| Compound | Symmetry | Case | experiment | Functional | Remark | V/N [Å³ per atom] |
|---|---|---|---|---|---|---|
| NbN2F4 | #2 | - | - | HSE06+D3(BJ) | - | 17 |
| NiRu2 | #164 | biaxial ε_∥ = +1.6%, (0001) plane | - | MS2 | - | 13 |
| Al5Ru | #189 | - | - | r²SCAN | - | 15 |
| BeO | P63/m | at 4.5 GPa | BeO (P63mc) at ambient pressure: volume = 6.90 Å³/atom (diffraction) | r²SCAN | - | 8 |
| LaN | F-43m | - | LaN (Fm-3m): volume = 18.30 Å³/atom (diffraction) | AM05 | - | 21 |
| ScInB2Sb4 | #121 | - | - | MACE-MPA-0 (machine-learned potential) | doubtful: it relaxed to a cell whose proportions differ from the given one's by over 8% | 25 |
| LaInSiSn | #47 | - | - | r²SCAN+SOC | - | 25 |
| PtHfSi | #44 | - | PtHfSi (Pnma): volume = 15.91 Å³/atom (diffraction) | PET-OMAD-S (machine-learned potential) | - | 16 |
| SrSbBiO6 | #149 | - | - | r²SCAN | - | 15 |
| ordered Al0.75In0.25P0.5As0.25Sb0.25 | #1 | - | - | GGA-PBEsol | - | 24 |
| ordered GaAs0.25P0.25Sb0.5 | #82 | uniaxial strain ∥ [100]: +1% | - | r²SCAN | - | 25 |
| AlScO3 | #161 | - | AlScO3 (Pnma): volume = 9.30 Å³/atom (283 K, diffraction) | r²SCAN | - | 10 |
| MgNaSb | #216 | - | MgNaSb (P4/nmm): volume = 27.57 Å³/atom (diffraction) | GGA-PBEsol | - | 28 |
| InGaN2 | Pmc21 | - | - | GGA-PBEsol | - | 13 |
| SrCu3Zn2 | P6/mmm | - | - | optB88-vdW | - | 17 |
| MgCd4S3Te2 | R3m | - | - | LDA | - | 28 |
| In2NaSbTe2 | #119 | - | - | LAK | - | 39 |
| MoTaNb2C2 | P3m1 | - | - | GGA-PBEsol | - | 13 |
| Au3PdN | #221 | - | - | HSE06 | - | 16 |
| Hf3C2 | #166 | - | - | TM | - | 15 |
| magnetite (Fe3O4) | - | uniaxial strain ∥ [001]: -3% | unstrained Fe3O4 (Fd-3m): volume = 10.57 Å³/atom (293 K, diffraction) | SevenNet-0 (machine-learned potential) | - | 11 |
| HfPbO3 | #160 | - | HfPbO3 (Pbam): volume = 14.12 Å³/atom (diffraction) | BLYP | - | 15 |
| Al3AgFeMn | #139 | - | - | PET-OMat-S (machine-learned potential) | - | 14 |
| Cs3SO4Cl | P-43m | - | - | MS2 | - | 28 |
| AgNiSr2Si6 | #38 | - | - | SG4 | - | 18 |
| CdZn2WAs4 | I-42m | - | - | MACE-MPA-0 (machine-learned potential) | - | 25 |
| ordered MgLaLiSi1.5Ge0.5 | #5 | - | - | vdW-DF2 | - | 22 |
| WSSe | #164 | - | - | r²SCAN+rVV10 | - | 19 |
| CdGaAsS | R3m | - | - | LDA | - | 23 |
| ScPtPd2 | P4/mmm | at 15 GPa | - | GGA-PBEsol | - | 14 |
| ordered Ta0.25Nb0.75As0.5P0.5 | #8 | - | - | WC | - | 16 |
| AuLuSTe | #166 | - | - | rVV10 | - | 27 |